Simulation summary

r²SCAN run on Nb-Fe-Al compound Nb₂Fe₃Al [#194] finished: formation energy from the elements = -0.20 eV per atom
r²SCAN run on ThAs [Pm-3m] finished: formation energy from the elements = -1.25 eV per atom
r²SCAN run on ZrTi3Sb2P2 [P3m1] finished: formation energy from the elements = -1.07 eV per atom
r²SCAN+rVV10 run on RbPuGe2Br8 [P-1] finished: formation energy from the elements = -1.21 eV per atom
r²SCAN run on CoNiIr [Imm2] finished: formation energy from the elements = 0.04 eV per atom
r²SCAN+rVV10 run on CsLa3CBr6 [C2/m] finished: formation energy from the elements = -1.97 eV per atom
r²SCAN+rVV10 run on C7H3F3O2 [P21/c] finished: formation energy from the elements = -0.68 eV per atom
r²SCAN run on thallium(I) borohydride [#216] finished: formation energy from the elements = -0.08 eV per atom
r²SCAN run on Hf-Cu-In compound Hf₆CuIn₂ [#189] finished: formation energy from the elements = -0.18 eV per atom
r²SCAN run on perovskite SrPdH₃ finished: formation energy from the elements = -0.58 eV per atom
r²SCAN run on Fe-Ni-Al compound FeNiAl₂ [#225] finished: formation energy from the elements = -0.45 eV per atom; vs expt.: AlFe0.5Ni0.5 (alloy, Pm-3m): formation enthalpy -89 kJ/mol (high-temperature direct synthesis calorimetry)
r²SCAN+rVV10 run on Cs3TlPu2Cl9 [C2/m] finished: formation energy from the elements = -2.23 eV per atom